DFT results

1. VHfO₄ in I-4m2, No. 119: SevenNet-0 (machine-learned potential) (remark: without LO-TO splitting) ω_max(Γ) 574 cm-1
2. AlCuPtSc in F-43m, No. 216: r²SCAN+D3(BJ)-ATM density of states N(E) averaged over approximately E_F ± 0.2 eV 0.438 states/eV per atom, average Fermi velocity 5.919 10⁵ m/s
3. Al₄As₃Sb in I2₁2₁2₁, No. 24: HSE06 volume 24 Å3/atom
4. Al₂MnV in P4/mmm, No. 123: HSE06 (remark: doubtful: it includes the strain energy of another functional's geometry) heat of formation -0.2 eV atom⁻¹
5. Al₂Hf₆C in Fm-3m, No. 225: r2SCAN (remark: doubtful: it includes the strain energy of another functional's geometry) heat of formation -0.4 eV atom⁻¹
6. Mg₄RbSb₃ in P4/mmm, No. 123, -1% uniaxial strain along [001]: PBEsol electron band mass 0.36 m_e
7. Sc₂MgGeO₆ in R3, No. 146: r2SCAN c33 243.8 GPa, c44 90.61 GPa, Poisson's ratio (Voigt–Reuss–Hill average) 0.276, isotropic aggregate V_P 8.151 km/s, aggregate shear-wave velocity V_S 4.531 km/s, Debye temperature derived from elastic moduli 683.3 K
8. MgUSr₂O₆ in Fm-3m, No. 225: PBEsol wavenumber of the lowest-lying optical phonon at the Brillouin zone centre (negative if imaginary) -176.2 cm-1
9. Ca2Ga2O5 in Ima2: PBEsol (remark: doubtful) directional harmonic mean hole mass ⟨1/m_h*⟩⁻¹ 1.020 m_e
10. Cd₆BeS₇ in R3, No. 146: r2SCAN calculated density 4.593 g/cm3, mean nearest-neighbour (NN) spacing 2.394 angstrom, unit-cell edge length a 10.70 angstrom, c-axis length 9.938 angstrom, mean radius of the first coordination shell around the sulfur site 2.437 angstrom
11. C₄H₁₀NO₅Re in Pca2₁, No. 29, at 2 GPa: r²SCAN+D3(BJ) unit-cell edge length a 12.03 angstrom, b-axis lattice constant 5.447 angstrom, c-axis length 10.72 angstrom, calculated density 3.198 g/cm3, mean nearest-neighbour (NN) spacing 1.247 angstrom, shortest H–neighbor distance in the first coordination shell 1.028 angstrom; vs observed: C4H10NO5Re (Pca21): a = 12.44, b = 5.748, c = 11.042 Å (100 K, diffraction, on the paper's own axes)
12. C18H24N2O4 in P-1, at 1 GPa: r²SCAN+D3(BJ) volume 8 Å3/atom; vs observed: C18H24N2O4 (P-1) at ambient pressure: volume = 9.02 Å³/atom (93 K, diffraction)